First-principles data

α-O₄Sr₂V (space group I4/mmm), ε_biax = -0.75% in the (001) plane / r2SCAN meta-GGA / lattice parameter a 3.770 Å / cell parameter along the c axis 12.81 Å / volumetric mass density 5.293 g/cm³ / ⟨d_NN⟩ 2.099 Å / distance from strontium to the closest atom in its first coordination shell 2.502 Å / d_max from Sr to its first coordination shell 2.669 Å; vs observed: unstrained O4Sr2V (tetragonal K2NiF4-type, I4/mmm): a = 3.835, c = 12.565 Å (ceramic, powder diffraction)
Ti2Ni7 (space group C2/m) / SevenNet-l3i5 (machine-learned potential) / formation enthalpy -0.4 eV per atom
Al₂As₃Ga (space group P3m1), ε_biax = +2.4% in the (0001) plane / PET-OMat-S+D3(BJ) (machine-learned potential) / volume per atom 24 Å³/atom
TaAgCu (space group P4/nmm), -0.5% uniaxial strain along [100] / DFT (PBEsol) / volume per atom 15 Å³/atom
CoPt3Al12 (space group P4/mmm), -2.25% biaxial strain in the (001) plane / HSE06 hybrid DFT / mean density of states in a window of roughly ±0.4 eV centred on E_F 0.300 states/eV per atom
C2H3AuClN (space group P21/m), at 1 GPa / r2SCAN+D3(BJ) / volume per atom 13 Å³/atom
C₂₄H₁₅NF₆O₈S₈ (space group P-1) / DFT-LDA (remark: doubtful: the gap is so narrow that the bands may be inverted) / conduction-band effective mass 2.97 m_e
CdMgPb₂Se₆Sn₂ (space group C2) / revTPSS (remark: doubtful: it includes the strain energy of another functional's geometry) / formation enthalpy -0.6 eV per atom
O₈SiY₄ (space group C2/m), external pressure of 6 GPa / mBJ / computed E_g 5.3 eV
Al₂HfTi₂Zn₂ (space group C2/m), ε_biax = +1.5% in the (001) plane / r2SCAN meta-GGA / volume per atom 17 Å³/atom
AgCu₂InSe₄Ti (space group P-42m) / HSE06 hybrid DFT / conduction-band effective mass 0.90 m_e
6H-zinc sulfide, +3% uniaxial deformation along [11-20] / Stillinger-Weber (force field) / E_strained − E_unstrained 3.437 meV atom⁻¹ / uniaxial stress (tension positive) 2.108 GPa
CrCsSe₂ (space group R-3m) / OFR2 / conduction-band effective mass 0.42 m_e
Al₂GaP₃ (space group Cc) / GFN1-xTB (tight binding) / volume per atom 22 Å³/atom
ordered MgIn₀.₇₅Ga₀.₂₅ (space group P4/mmm) / AM05 / formation enthalpy -0.1 eV per atom
V2Sn3S3Se7 (space group P3m1), on the lattice of V2Pt3S3Se7 / rev-vdW-DF2 / computed E_g 0.0 eV
AgAl₄Cu₂Ir (space group P3m1), -1.6% uniaxial deformation along [0001] / r2SCAN meta-GGA / mean density of states in a window of roughly ±0.2 eV centred on E_F 0.224 states/eV per atom / E_strained − E_unstrained 3.227 meV atom⁻¹ / uniaxial stress (tension positive) -4.120 GPa
BiRbSTe (space group R3m) / DFT (PBEsol) / volume per atom 33 Å³/atom
Cu₂In₂STe₃ (space group C2) / r2SCAN meta-GGA / volume per atom 28 Å³/atom
Al₆Cr₆Mn (space group Immm) / LDA (VWN) / computed E_g 0.0 eV
LaYO₃ (lanthanum yttrium oxide) (space group Imma), ε_biax = -1% in the (100) plane / PET-OMat-S (machine-learned potential) / E_strained − E_unstrained 2.537 meV atom⁻¹ / mean in-plane normal stress in the tension-positive convention -2.626 GPa
Ag₃F₇Hf (space group Cm), +2.4% uniaxial deformation along [100] / SevenNet-0 (machine-learned potential) / E_strained − E_unstrained 0.516 meV atom⁻¹ / uniaxial stress (tension positive) 0.278 GPa
TiYZr₆ (space group P-6m2) / MACE-MPA-0 (machine-learned potential) (remark: without LO-TO splitting) / ω_max(Γ) 129 1/cm
Rb2KCu3Bi2 (space group R-3m), on the lattice of Rb2KCu3Sb2 / r2SCAN meta-GGA / optical transition energy (median) 3.103 eV